Simulation summary

[r²SCAN+rVV10] Sb2 Se6 W1 (Aea2, orthorhombic) (remark: doubtful: it includes the strain energy of another functional's geometry): formation energy = -0.1 eV/atom
[GGA-PBE] Co4 Cr1 Y1 (Immm, orthorhombic): formation energy = 0.0 eV/atom
[r²SCAN+D3(BJ)] H1 P1 Zn2 (P-6m2, hexagonal): formation energy = 0.1 eV/atom
[r²SCAN] Ca2TiSnO6 (P4/mmm) (remark: doubtful: it includes the strain energy of another functional's geometry): formation energy = -2.8 eV/atom
[r²SCAN] N6 Nb1 Ta5 (P-62m, hexagonal): formation energy = -1.4 eV/atom
[GGA-PBE] Ag1 Al1 Cu1 Pt1 (Pmmm, orthorhombic): formation energy = -0.3 eV/atom
[LDA] K3NbO8 (I-42m) (remark: doubtful: it includes the strain energy of another functional's geometry): formation energy = -1.7 eV/atom
[GGA-PBEsol] La1 P1 Pb1 (P-6m2, hexagonal): formation energy = -0.5 eV/atom
[WC] Bi1 O6 Sr2 Ta1 (Amm2, orthorhombic) (remark: doubtful: it includes the strain energy of another functional's geometry): formation energy = -2.5 eV/atom
[GGA-PBEsol] MnP-type CoP: formation energy = -0.7 eV/atom; vs expt.: formation enthalpy = -125.6 kJ/mol (298 K, relative to white phosphorus)
[SCAN] berlinite (AlPO4) (remark: doubtful: it includes the strain energy of another functional's geometry): formation energy = -3.0 eV/atom; vs expt.: formation enthalpy = -1733.4 kJ/mol (berlinite, 298.15 K)
[MACE-MPA-0 (machine-learned potential)] Ge2 Nb1 Si8 Zr1 (Amm2, orthorhombic): formation energy = 0.0 eV/atom
[GGA-PBEsol] Ag2ZnSiSe4 (I-4): formation energy = -0.4 eV/atom
[r²SCAN] Ge1 O4 Zr1 (Pmmn, orthorhombic): formation energy = -2.5 eV/atom
[GGA-PBE] La1 Lu1 O3 (C2/m, monoclinic): formation energy = -3.5 eV/atom
[GGA-PBE] epsilon-Au3In: formation energy = -0.1 eV/atom
[LDA] Ge1 S1 Sn1 Te1 (R3m, rhombohedral) (remark: doubtful: it includes the strain energy of another functional's geometry): formation energy = -0.3 eV/atom
[GGA-PBE] O4 Ta1 Y1 (Cmmm, orthorhombic) (remark: doubtful: it includes the strain energy of another functional's geometry): formation energy = -3.1 eV/atom; vs expt.: O4 Ta1 Y1 (M' monoclinic, P2/c): formation enthalpy = -2067 kJ/mol (powder, 298 K, oxide melt solution calorimetry with literature oxide enthalpies)
[GGA-PBEsol] FeCo2 (C2/m): formation energy = 0.0 eV/atom
[MACE-MPA-0 (machine-learned potential)] Fe1 Ni2 (I4/mmm, tetragonal): formation energy = -0.1 eV/atom
[LDA] Al1 O3 Sc1 (P63/mmc, hexagonal): formation energy = -3.6 eV/atom
[PBE+D3(BJ)] Al1 As4 Ga4 Sb1 (I-4m2, tetragonal) (remark: doubtful: it includes the strain energy of another functional's geometry): formation energy = -0.3 eV/atom
[LDA] N5 Nb2 Ti2 Zr1 (R3m, rhombohedral) (remark: doubtful: it includes the strain energy of another functional's geometry): formation energy = -2.0 eV/atom
[rev-vdW-DF2] Ca1 H2 N1 Sc1 (P-6m2, hexagonal): formation energy = -0.5 eV/atom